rock-salt ZrN (Fm-3m) was studied in r2SCAN, where its bulk modulus equals 264 GPa. In experiments on it, the bulk modulus is 216 GPa (single crystal, from measured single-crystal elastic constants).
RbOs2O6 β-pyrochlore was studied in HSE06, where its magnetic moment equals 0.03 μB per atom.
Within PET-OMat (a learned potential that was trained on PBE), at its own relaxed structure and not DFT's, CsCl-type ZrRu is found to have a formation energy of -0.65 eV per atom. In experiments on it, the formation enthalpy is -150 kJ/mol, or -0.79 eV/atom (calorimetry).
ThRh3 (Pm-3m) was studied in r2SCANh, where its formation energy equals -0.83 eV per atom. Measurements on it find a formation enthalpy of -321.7 kJ/mol, or -0.8335 eV/atom (cubic, 298 K).
rock-salt ytterbium(II) selenide was studied in HSE06+D3, where its formation energy equals -2.30 eV per atom. Experimentally, it has a formation enthalpy of -443.9 kJ/mol (298 K, mean of second and third law, EuSe thermal functions used, Knudsen weight loss).
Within HSE06 with spin-orbit coupling, Ruddlesden-Popper Ba2ZrS4 (on the r2SCAN+rVV10 structure) is found to have a computed least direct gap of 1.47 eV.
Na2ZnGe2Se6 (I4/mcm, #140) was studied in r2SCAN+rVV10, where its computed least direct gap equals 1.74 eV.
Within PBE+D3, C15 LaPt2 (Fd-3m, #227) is found to have a magnetic moment of 0.00 μB per atom.
NH6AsO4 (I-42d) was studied in optB88-vdW, where its volume equals 9.4 Å³ per atom. In the lab, it shows a volume of 9.53 Å³/atom (diffraction).
Within optB86b-vdW, LuCo3 (R-3m, #166) is found to have a formation energy of -0.23 eV per atom.
Within PBE0, delta-dinickel silicide is found to have a volume of 10.7 Å³ per atom. When it is measured, the volume is 10.92 Å³/atom (diffraction).
uvarovite garnet Ca3Cr2Si3O12 was studied in MS2, where its formation energy equals -2.92 eV per atom. When it is measured, the formation enthalpy is -6034.6 kJ/mol (uvarovite, 298 K).
B1 lutetium(III) nitride was studied in LAK, where its lattice constant a equals 4.787 Å. Experimentally, it has a = 4.766 Å (rock-salt).
Within DD-RSH-CAM with r2SCAN's spin-orbit coupling, yellow indium monochloride (on the r2SCAN structure) is found to have a computed band gap of 3.09 eV.
Cs2Hg3I8 (Cm, #8) was studied in r2SCAN0, where its lattice constant a equals 7.494 Å, its lattice constant b equals 22.278 Å, its lattice constant c equals 7.925 Å and its cell angle β equals 109.38 degrees.
Within BLYP, dimorphite (tetraarsenic trisulfide) (Pnma, #62) (remark: it relaxed far from the starting structure) is found to have a formation energy of -0.15 eV per atom.
TlCuSe2 (I-42d) was studied in SCAN, where its computed band gap equals 0.00 eV.
Within BEEF-vdW, cubic SrTiO3 (Pm-3m) is found to have a lattice constant a of 3.949 Å. Experimentally, SrTiO3 (Pm-3m) has a = 3.905 Å (cubic perovskite, bulk).
Within revPBE, half-Heusler TiCoSn is found to have a formation energy of -0.29 eV per atom.
Within HSE06, marcasite-type ruthenium diarsenide (Pnnm, #58) is found to have a volume of 16.5 Å³ per atom. In experiments on RuAs2 (Pnnm), the volume is 16.61 Å³/atom (diffraction).
Within rev-vdW-DF2, CsCl-type iron monoaluminide is found to have a lattice constant a of 2.859 Å. In the lab, it shows a = 2.89 Å (simple cubic).
Within RPBE, half-Heusler MnPtSn (F-43m) is found to have a magnetic moment of 1.27 μB per atom. Experimentally, it has a net moment of 1.14 μB/atom.
CsInTe2 (C2/c, #15) was studied in r2SCAN, where its volume equals 44.5 Å³ per atom. In the lab, it shows a volume of 42.56 Å³/atom (293 K, diffraction).
Within HSE06, potassium lead chloride (P21/c, #14) (on the r2SCAN+rVV10 structure) (remark: it relaxed far from the starting structure) is found to have a computed band gap of 4.59 eV. When it is measured, the band gap is 4.79 eV (monoclinic).
alpha-Bi2O3 (P21/c) (on the r2SCAN structure) was studied in G0W0@HSE06, where its computed band gap equals 3.87 eV. Experimentally, it has a band gap of 2.8 eV (approximate).
dipotassium chromate (Pnma, #62) was studied in PBE0, where its formation energy equals -1.86 eV per atom. Experiment gives K2CrO4 (Pnma) a formation enthalpy of -333.4 kcal/mol (291 K).
Within RPA, epsilon-cobalt monosilicide (on the r2SCAN structure) (remark: from ferromagnetic hcp Co) is found to have a formation energy of -0.47 eV per atom. In the lab, it shows a formation enthalpy of -0.52 eV/atom (298 K).
Within r2SCAN, orthorhombic sodium borofluoride is found to have a cohesive energy of 4.98 eV per atom.
Within HSE06, thorium oxide selenide (P4/nmm, #129) is found to have a volume of 19.0 Å³ per atom. As measured, it has a volume of 18.88 Å³/atom (100 K, diffraction).
platinum(IV) selenide (P-3m1, #164) was studied in HSEsol, where its computed band gap equals 0.24 eV. Experimentally, PtSe2 (1T, P-3m1) has a band gap of 0.62 eV (film, bilayer, scanning tunneling spectroscopy).
cerussite (lead(II) carbonate) was studied in HSE06+D3 (remark: D3 may have made this false), where its volume equals 13.4 Å³ per atom. In the lab, it shows a volume of 13.54 Å³/atom (diffraction).
CsCl-type HfRh was studied in HSE06, where its spin moment of Rh equals 0.31 μB.